Computed values

r2SCAN run on forsterite (Mg2SiO4) (Pnma), -1.6% uniaxial strain along [100] finished: cell parameter a = 9.998 Å, lattice constant b = 5.987 Å, c lattice constant = 4.759 Å, calculated density = 3.280 g/cm³, ⟨d_NN⟩ = 1.751 Å, shortest Si–neighbor distance in the first coordination shell = 1.617 Å [experiment: Mg2SiO4 (Pnma): a = 10.213, b = 5.985, c = 4.752 Å (295 K, diffraction, on the paper's own axes); unstrained Mg2SiO4 (forsterite, Pnma): density = 3.22 g/cm³ (specific gravity)]